According to rev-vdW-DF2, TiAlC2 (P4/mmm) has a lowest optical-branch frequency at the BZ center (negative for an imaginary mode) of 202.8 cm^-1.
At the rigid-ion Morse (force field) level, cubic barium metastannate (Pm-3m) (uniaxially strained by +1.5% along [110]) shows an energy difference ΔE with respect to the unstrained lattice of 2.245 meV/atom and a uniaxial stress (+ tensile, − compressive) of 3.393 GPa.
At the MACE-MPA-0 (machine-learned potential) level, Sr2ZrNbO6 (P4/mmm) shows a lowest optical-branch frequency at the BZ center (negative for an imaginary mode) of -80.54 cm^-1.
At the DFT (PBE) level, ordered Ta0.5Nb0.5C (Ama2) shows an electronic density of states near the Fermi level (within about 0.4 eV) of 0.763 states/eV per atom and a configurational energy relative to the ordered P-6m2 structure containing 25% unlike pairs of -0.079 meV/atom.
At the HSE06@PBE level, ordered In0.5Ga0.5AlO3 (Cm) (+3% equibiaxial strain in (100)) shows a calculated lowest direct band-gap energy E_dir of 4.021 eV.
According to PBE+D3(BJ), a 2D slab of PtSeTe (remark: doubtful) has a vacuum work function of 4.94 eV.
When TiN (Fm-3m) is measured, the longitudinal speed of sound is 9.4 km/s (Brillouin scattering), the transverse speed of sound is 5.72 km/s (Brillouin scattering) and the Debye temperature is 650 K. According to PET-MAD-S 1.6 (machine-learned potential), titanium(III) nitride has a vL (polycrystal) of 9.208 km s⁻¹, a polycrystalline transverse sound velocity of 5.334 km s⁻¹ and an elastic-constant Debye temperature TD of 831.1 K.
According to DFT (PBE), Pb2SbBr (P3m1) has a lowest optical-branch frequency at the BZ center (negative for an imaginary mode) of 40.34 cm^-1.
At the PET-OMat-S (machine-learned potential) level, Cr6GaPb (Pm-3) shows a lowest optical-branch frequency at the BZ center (negative for an imaginary mode) of 91.83 cm^-1.
At the MACE-MPA-0 (machine-learned potential) level, double perovskite Cs2AgInF6 (uniaxially strained by +1.5% along [001]) shows an energy difference ΔE with respect to the unstrained lattice of 0.220 meV/atom and a uniaxial stress (+ tensile, − compressive) of 0.230 GPa.
According to PET-OMat-S (machine-learned potential), Fe3Zn (Pm-3m) (at the lattice parameters of Fe3Ag) has a Hill shear modulus of 35.46 GPa, an E_Hill of 97.68 GPa, an elastic constant C11 of 147.8 GPa, an elastic constant C12 of 125.2 GPa, an elastic constant C44 of 72.45 GPa and a Poisson's ratio (Voigt–Reuss–Hill average) of 0.377.
At the SevenNet-0 (machine-learned potential) level, ordered Ga0.5In0.5Sb (C2/m) shows a Hill shear modulus of 13.07 GPa, an E_Hill of 35.29 GPa, a Poisson's ratio (Voigt–Reuss–Hill average) of 0.350, a vL (polycrystal) of 2.894 km s⁻¹, a polycrystalline transverse sound velocity of 1.390 km s⁻¹ and an elastic-constant Debye temperature TD of 156.5 K.
In experiments on unstrained ZnSe0.5Te0.5 (alloy, F-43m), the band gap is 2.3 eV. At the HSE06@PBE level, ordered ZnSe0.5Te0.5 (P3m1) (+2% equibiaxial strain in (0001)) shows a calculated band gap of 1.34 eV.
According to DFT-LDA, alpha-pentatantalum trisilicide (+0.5% equibiaxial strain in (001)) has an electronic density of states near the Fermi level (within about 0.4 eV) of 0.364 states/eV per atom, an energy difference ΔE with respect to the unstrained lattice of 1.055 meV/atom and an average in-plane stress (tensile positive) of 2.217 GPa.
According to SCAN, HfZr3Se8 (P1) (remark: doubtful: it includes the strain energy of another functional's geometry) has a formation energy per atom of -1.40 eV/atom.
According to SCAN, rutile manganous fluoride (remark: not the ground state) has a magnetization M of 1.67 μ_B/atom.
In experiments on unstrained SiC (3C (zinc blende), F-43m), the highest zone-centre phonon is 797.5 cm⁻¹ (292 K, FTIR reflectance). At the DFT (PBEsol) level, zincblende carborundum (-0.5% equibiaxial strain in (111)) (remark: without LO-TO splitting) shows a highest Γ-point phonon frequency of 797 cm^-1.
At the DFT (PBEsol) level, ordered Mg0.5Zn0.5O (P3m1) (uniaxially strained by +3% along [0001]) shows a unit-cell parameter a of 3.238 Å, a lattice parameter c of 5.284 Å, a ρ_calc of 4.212 g/cc, a mean nearest-neighbour (NN) spacing of 1.978 Å, a min. Mg–1NN distance of 1.968 Å and a maximum distance from Mg to its first-shell neighbors of 2.000 Å.
According to DFT (PBEsol), a 2D slab of tin(II) oxide (uniaxially strained in-plane by +2.4%, normal to a shortest lattice vector) has a mean nearest-neighbour (NN) spacing of 2.213 Å, a height difference Δz between the highest and lowest atoms of 2.352 Å, a min. O–1NN distance of 2.213 Å, a maximum distance from O to its first-shell neighbors of 2.238 Å and a transverse in-plane strain ε_trans of -2.545 %.
Experiment gives La2Ti2O7 (P21) an optical gap of 4.05 eV (from a Tauc plot, at an unstated temperature, by diffuse reflectance, on a powder). According to r2SCAN meta-GGA, lanthanum dititanate pyrochlore (uniaxially strained by +0.5% along [110]) has a calculated lowest direct band-gap energy E_dir of 3.272 eV.
At the PBE+D3(BJ) level, TiSnS4 (P-3m1) (at 2 GPa) shows a dilatation ΔV/V of -4.588 %.
At the DFT (PBEsol) level, CdHg2Se3 (C2) (remark: doubtful) shows a b-axis length of 4.315 Å.
At the MACE-MPA-0 (machine-learned potential) level, Ga3As2Sb (I-4m2) shows an average volume per atom of 25.7 Å³ per atom.
At the SevenNet-0 (machine-learned potential) level, scandium orthoaluminate (C2/m) (remark: without LO-TO splitting) shows a highest Γ-point phonon frequency of 743 cm^-1.
At the DFT (PBEsol) level, ordered Sc0.5Al0.5N (P3m1) (at the lattice parameters of InAlN2) shows a lowest optical-branch frequency at the BZ center (negative for an imaginary mode) of 184.6 cm^-1, an orientationally averaged electronic relative permittivity εr,∞ of 5.969, a zero-frequency electronic refractive index (directional average) of 2.443 and a ne − no of -0.018.
At the DFT (PBEsol) level, ordered Na0.5Li0.5SbSe2 (Pmm2) (remark: doubtful: the gap is so narrow that the bands may be inverted) shows an electron band mass of 0.04 m_e.
At the DFT (PBEsol) level, CsLi6BiO6 (R-3m) shows a calculated band gap of 1.44 eV.
At the r2SCAN meta-GGA level, Mn2Ni2N (Cmmm) (at 12 GPa) shows a magnetization M of 1.53 μ_B/atom.
At the HSE06 hybrid DFT level, a sheet of HfSSe (-1.6% uniaxial strain along a shortest lattice vector) shows an ionization potential of 6.06 eV.
According to GLLB-SC, ordered Ge0.25Si0.75C (P3m1) (uniaxially strained by +1.5% along [0001]) has an electron band mass of 0.37 m_e.
According to PET-OMat-S (machine-learned potential), ordered Hf0.2Zr0.2Ti0.6N (Imm2) (remark: without LO-TO splitting) has a highest Γ-point phonon frequency of 566 cm^-1.
At the HSE06 hybrid DFT level, ordered Hf0.5Ti0.5O2 (Pmmn) shows a calculated lowest direct band-gap energy E_dir of 3.776 eV.